Calculated properties

| Compound | Space group | Functional | Volume [A^3/atom] | observed |
|---|---|---|---|---|
| LaPd2Rh2Hg | Imm2 | MACE-MPA-0 (machine-learned potential) | 18.9 | - |
| Pd4Cu3Ga2 | P-3m1 | PET-OMat-S (machine-learned potential) | 13.9 | - |
| Bi3GaS3Te3 | Pm | rev-vdW-DF2 | 29.6 | - |
| ordered LaGa0.5Al2.5 | Amm2 | r2SCAN | 22.3 | - |
| Pd2AuCu2 | Cmcm | r2SCAN+D3(BJ) | 13.8 | - |
| Fe3Co4 | I4/mmm | PBEsol | 10.9 | - |
| RaAg2SnSe4 | I222 | PBEsol | 28.2 | - |
| ordered Cs0.5Rb1.5PtBi2 | Amm2 | HSE06 | 39.4 | - |
| MgGaAlSe2Te2 | C2 | PET-MAD-S 1.6 (machine-learned potential) | 29.0 | - |
| aluminium monotelluride | Fm-3m | HSE06 | 24.4 | - |
| FeCd6 | Cmcm | PBEsol | 19.6 | - |
| YNiAl3 | Pnma | MACE-MPA-0 (machine-learned potential) | 17.6 | - |
| Pb4Zn3SnSe4Te4 | C2/m | MACE-MPA-0 (machine-learned potential) | 29.2 | - |
| Mo2AlSiGe2 | Amm2 | PET-MAD-S 1.6 (machine-learned potential) | 14.4 | - |
| K2NaI3 | Immm | r2SCAN | 40.9 | - |
| CdSbP | C2 | PBEsol | 25.8 | - |
| Sc5Ag4Sn | P4/mmm | PBEsol | 19.9 | - |
| Ta2Ru | I4/mmm | r2SCAN | 16.5 | - |
| TaTiNbMo5 | Fmm2 | r2SCAN | 16.1 | - |
| BaScAuTe3 | P2_1/m | HSE06 | 31.2 | - |
| KCuSe | P6_3/mmc | PBEsol | 23.5 | volume = 24.06 Å³/atom (diffraction) |
| La3RhAl3Ge2 | P-62m | PET-OMat-S (machine-learned potential) | 22.7 | - |
| ordered CdS0.5Se0.5 | I-42d | Stillinger-Weber (force field) | 26.2 | - |
| Pt4NiCu4 | I4/mmm | PET-OMat-S (machine-learned potential) | 13.6 | - |